Calculated properties

Calculations on AgAlSiSe₄ in I4̄ (under uniaxial strain of +2% in the [001] direction, other dimensions fixed) with MS-B86bl yield a calculated band gap of 2.1 eV.
In the lab, LaVO4 (monoclinic monazite, P21/c) shows a band gap of 3.4 eV (powder, 300 K, diffuse reflectance). Calculations on t-LaVO₄ with PBE0 yield a calculated band gap of 5.3 eV.
As measured, AlP (zincblende, F-43m) at ambient pressure has a band gap of 2.43 eV (300 K, indirect). With HSE12s, we obtain for NiAs-type AlP in P6₃/mmc (at 4 GPa) a calculated band gap of 0.0 eV.
When In2Ga3N5 (alloy, P63mc) is measured, the band gap is 2.05 eV (film, optical transmission). With HSE06, we obtain for In₂Ga₃N₅ in R3m a calculated band gap of 1.3 eV.
Experimentally, unstrained SiC (phase not stated) has a band gap of 2.86 eV (298 K, one of two polymorphs). With HSE06, we obtain for SiC in Imm2 ((001) biaxial strain, ε_∥ = +3%, ε_⊥ = 0) a calculated band gap of 1.1 eV.
With LDA, we obtain for CdZnS₂ in Pmn2₁ a calculated band gap of 1.4 eV.
With r2SCAN, we obtain for KLi₂Sb in R3m a calculated band gap of 0.8 eV.
Calculations on Li₅Ag in P6̄2m with HISS+SOC yield a calculated band gap of 0.0 eV.
With DD-r2SCANH, we obtain for PdTeO3 in P21/m (+1% biaxial strain in the (001) plane) a calculated band gap of 2.4 eV.
With HSE06, we obtain for TiTaNi2Al4 in Pmm2 (-1% uniaxial strain along [001]) a calculated band gap of 0.0 eV.
With PBEsol+DMFT, we obtain for MnCo₂Sn in P4/mmm a calculated band gap of 0.0 eV.
Calculations on MgRh₅ in R32 (biaxially strained by -1.2% in the (0001) plane) with PBEsol yield a calculated band gap of 0.0 eV.
Calculations on HfAg₅ in P4/mmm (biaxially strained by -1% in the (001) plane) with HSEsol yield a calculated band gap of 0.0 eV.
With r2SCAN+D3(BJ), we obtain for Sr₂CaBN₃ in P4/mmm a calculated band gap of 1.2 eV.
Calculations on ScO₂ in P1̄ with HSE03 yield a calculated band gap of 0.0 eV.
Calculations on BaSrZn in P4/mmm with PBEsol yield a calculated band gap of 0.0 eV.